V6RhCu (space group Pm-3), Fe substituting for Rh, 1 in 4; hybrid DFT (HSE06); DOS within ~0.4 eV of EF: 0.661 states/eV per atom
Ti3Ir2Sn3 (space group P-62m), Nb substituting for Ti, 1 in 9; DFT (r2SCAN); DOS within ~0.4 eV of EF: 0.665 states/eV per atom
hcp Au (space group P63/mmc), (11-20) surface, 5.7 Å film; DFT (r2SCAN); work function φ: 5.1 eV [experiment: Au (Fm-3m): work function 5.1 eV (photoelectric)]
SiS₂ (space group P2₁/c); PET-MAD-S 1.6+D3(BJ) (machine-learned potential); cell volume per atom: 23 A^3/atom [experiment: SiS2 (I-42d): volume 21.34 Å³/atom (diffraction)]
NbRh₂Zn (space group I4/mmm), neutral antisite niobium on the zinc sublattice, periodic cell with 32 atoms; DFT (r2SCAN); DOS within ~0.4 eV of EF: 0.432 states/eV per atom
Sr₂CuO₂ClBr (space group I4mm), (100) face, film 9.8 angstroms in thickness; DFT (r2SCAN); average distance from each atom to its closest neighbor: 2.385 Å; film thickness t from the outermost nuclear positions: 8.514 Å; closest atom–atom distance: 1.908 Å
PdSi₃P₄ (space group I4̄2m), bismuth atom occupying a silicon lattice site (site 2 of 2), on 1 of 12 sublattice sites; hybrid DFT (HSE06); computed E_gap (HOMO-LUMO): 0.000 eV
Fe₄GaAl₅ (space group P4/mmm), (110) face, film 8.2 angstroms in thickness; DFT (r2SCAN); DOS within ~0.2 eV of EF: 0.506 states/eV per atom; spin polarization ratio near the Fermi energy: -21.96 %; largest on-site spin moment: 2.490 Bohr magnetons
Hf3PtCu2Zn3 (space group P-62m), (10-10) surface, 5.9 Å film; DFT (r2SCAN); average distance from each atom to its closest neighbor: 2.543 Å; film thickness t from the outermost nuclear positions: 4.482 Å; closest atom–atom distance: 2.462 Å
Ir₂₁AlCd₂ (space group Immm); PET-MAD-S 1.6 (machine-learned potential); VRH shear modulus G: 137.4 GPa; Hill Young's modulus EH: 350.4 GPa; ω_max(Γ) of the simulation cell: 275.9 cm^-1; energy relative to the composition-weighted average of Ir₇Cd and Ir₇Al in their Fm3̄m forms: -8.073 meV atom⁻¹; polycrystalline Poisson's ratio ν (Hill average): 0.275; polycrystalline longitudinal sound velocity: 4.647 km/s
YAuAgGa (space group Imm2); rev-vdW-DF2; computed energy gap: 0.0 eV
La₈Ge₃AsTe₄ (space group R3̄m), neutral germanium vacancy, 32-atom cell, chemical potentials of the pure elements; DFT (LDA) (remark: doubtful: it includes the strain energy of another functional's geometry); defect formation enthalpy ΔHf: 2.7 eV
SrCaO₂ (space group P4/mmm), (110) face, film 12.4 angstroms in thickness; r2SCAN+D3(BJ)-ATM; conduction band minimum below the vacuum level: 0.8 eV
CaLaRh₂Sn₄ (space group P1̄); PET-OMat-S (machine-learned potential); VRH shear modulus G: 26.80 GPa; Hill Young's modulus EH: 70.97 GPa; ω_max(Γ) of the simulation cell: 177.2 cm^-1; energy relative to the composition-weighted average of CaRhSn₂ and LaRhSn₂ in their Cmcm forms: 0.400 meV atom⁻¹; polycrystalline Poisson's ratio ν (Hill average): 0.324; polycrystalline longitudinal sound velocity: 3.681 km/s
Ti₂Au (space group I4/mmm); EAM (force field) (remark: doubtful: it relaxed to a cell whose proportions differ from the given one's by over 8%); min. optical phonon freq. at Γ (imag. as negative): 95.55 cm^-1
Zn₂Cr₃GaSe₈ (space group R3̄m), neutral selenium vacancy (next to 3 Cr and 1 Zn), 28-atom cell, chemical potentials of the pure elements; DFT-PBEsol (remark: not the ground state); defect formation enthalpy ΔHf: 2.9 eV
InSbSe2 (space group R-3m), (11-20) surface, 14.6 Å film; HSEsol; work function φ: 4.2 eV
MgInSnBi (space group P4mm), (110) face, film 9.7 angstroms in thickness; r2SCAN+SOC (remark: doubtful); DOS within ~0.2 eV of EF: 0.401 states/eV per atom
Ta₃Nb₂Mo₂P₇ (space group P3m1), zirconium atom occupying a niobium lattice site (site 2 of 2), on 1 of 6 sublattice sites; r2SCAN+SOC; DOS within ~0.4 eV of EF: 0.327 states/eV per atom
ScRh4Ga3 (space group Pmmm), neutral Rh vacancy (next to 4 Ga and 4 Sc), 32-atom cell, from the pure elements; DFT-PBEsol; defect formation enthalpy ΔHf: 1.7 eV
Zr₈NO₂ (space group P3̄m1), (101̄0) face, film 11.7 angstroms in thickness; HSE03; work function φ: 3.1 eV
MnIr₂Al₄ (space group R3̄m), (0001) face, film 6.7 angstroms in thickness; PBEsol+SOC; DOS within ~0.2 eV of EF: 0.608 states/eV per atom; largest on-site spin moment: 3.061 Bohr magnetons; largest absolute orbital contribution to an atom's magnetic moment: 0.035 Bohr magnetons
Ti4Al3, (0001) film, about 11 Å thick; PBEsol+DMFT; largest persistent d-electron local moment in the paramagnet: 0.447 Bohr magnetons; maximum instantaneous local moment of a d shell: 1.732 Bohr magnetons; effective mass enhancement: 1.285
Ti3RhIr8 (space group P2/m); DFT (r2SCAN) (remark: doubtful: two programs disagree under PBEsol); DOS within ~0.4 eV of EF: 0.717 states/eV per atom